First-principles data

Task: estimate the HSE06@PBE result for Ca3PbSe4 (space group Pmmm).
Answer: calculated band gap 2.3 eV

Q: What does GGA-PBE give for a two-dimensional crystal of NbMoSe4 (biaxially strained in plane by +2.25%)?
A: The calculated band gap is 0.0 eV.

Q: What does GGA-PBE give for LiLaMo2O8 (space group I-4) (at 4 GPa)?
A: The calculated band gap is 3.4 eV.

Task: estimate the r²SCAN result for AuBSe2 (space group P3m1).
Answer: calculated band gap 0.0 eV

As measured, unstrained PbFCl (P4/nmm) has a band gap of 5.2 eV (single crystal, reflection spectroscopy).
Q: What does RPBE give for matlockite (PbFCl) (space group P4/nmm) (-3% biaxial strain in the (001) plane)?
A: The calculated band gap is 3.5 eV.

Q: What does GGA-PBE give for SnSi3CGe3 (space group Cm)?
A: The calculated band gap is 0.2 eV.

Task: estimate the LDA result for RuIr3O8 (space group C2/m) (+1.5% shear strain between [001] and [100]).
Answer: calculated band gap 0.0 eV

Q: What does HSE06@PBE give for BaPbSn2O6 (space group Amm2)?
A: The calculated band gap is 2.7 eV.

Task: estimate the HSE06@PBE result for ordered AlSe0.625S0.375 (space group Pm) (biaxially strained by +0.8% in the (001) plane).
Answer: calculated band gap 1.8 eV

In experiments on CdS (P63mc), the band gap is 2.4 eV (bulk).
Task: estimate the GW (G0W0 from PBE) result for wurtzite CdS (space group P63mc).
Answer: calculated band gap 2.2 eV

Task: estimate the PBEsol0 result for ordered Ge0.5Si0.5O2 (space group Pmn2_1).
Answer: calculated band gap 6.0 eV

Task: estimate the GLLB-SC result for BaHgF4 (space group R-3m) (at a pressure of 8 GPa).
Answer: calculated band gap 5.3 eV

Q: What does GGA-PBEsol give for Mg2ZnO3 (space group P-3m1) (uniaxial strain ε = -1% along [0001])?
A: The calculated band gap is 3.1 eV.

Q: What does HSE06 give for Sr2PbTi3O9 (space group P4/mmm) (at 16 GPa)?
A: The calculated band gap is 3.2 eV.

Task: estimate the GGA-PBEsol result for Ga4N3Sb (space group Amm2).
Answer: calculated band gap 0.0 eV

Task: estimate the LDA result for graphane (CH) (space group P-3m1) (sheared by +3% between the [11-20] and [1-100] axes).
Answer: calculated band gap 3.3 eV

Q: What does GW (G0W0 from PBE) give for ordered Mg0.75Cd0.25O (space group Pm-3m)?
A: The calculated band gap is 2.8 eV.

Task: estimate the HSE06 result for YScSi2O7 (space group C2).
Answer: calculated band gap 6.6 eV

Task: estimate the AM05 result for Ba2HgAl2O6 (space group R-3m).
Answer: calculated band gap 1.0 eV

Task: estimate the PBE0@PBE result for BaCdAsF (space group P4/nmm).
Answer: calculated band gap 2.4 eV

Q: What does GGA-PBE give for TiV2NbO8 (space group Cmm2) ([001] axis strained by -3%, remaining dimensions unchanged)?
A: The calculated band gap is 0.0 eV.

Task: estimate the WC result for ScAl3C3 (space group P6_3/mmc) (uniaxial strain ε = -1% along [0001]).
Answer: calculated band gap 0.0 eV

Q: What does LDA give for Pb2Ti2Te5 (space group P-3m1)?
A: The calculated band gap is 0.0 eV.

Q: What does PBE+D3 give for Na2CuLaCl6 (space group Fm-3m) (at a pressure of 2 GPa)?
A: The calculated band gap is 1.1 eV.

Task: estimate the HSE03 result for ordered HfSSe0.5Te0.5 (space group P3m1).
Answer: calculated band gap 0.0 eV

Q: What does GGA-PBEsol give for SnP3 (space group R-3m) (at 8 GPa)?
A: The calculated band gap is 0.0 eV.

Q: What does HSE06@PBE give for Ga4Al2P3Sb3 (space group P-4m2) (-1.2% uniaxial strain along [110])?
A: The calculated band gap is 0.8 eV.

Task: estimate the AM05 result for HgMnSSe (space group R3m) (remark: doubtful: it relaxed to a cell whose proportions differ from the given one's by over 8%).
Answer: calculated band gap 0.0 eV

Task: estimate the HSE06@PBE result for ordered ZnSn0.5Ge0.5N2 (space group Pc) (at a pressure of 5 GPa).
Answer: calculated band gap 2.1 eV

Task: estimate the GGA-PBE result for LuCu6Al6 (space group Immm) (biaxially strained by -0.8% in the (001) plane).
Answer: calculated band gap 0.0 eV

Experimentally, Mg0.5Zn0.5O (alloy) has a band gap of 4.5 eV (film).
Task: estimate the HSE06@PBE result for MgZnO2 (space group R3m) (-0.8% biaxial strain in the (0001) plane).
Answer: calculated band gap 3.4 eV

Task: estimate the GFN1-xTB (tight binding) result for a two-dimensional crystal of ordered Zr0.5Ti0.5SSe (uniaxial ΔL/L0 = +1% along the in-plane direction orthogonal to a shortest lattice vector).
Answer: calculated band gap 0.2 eV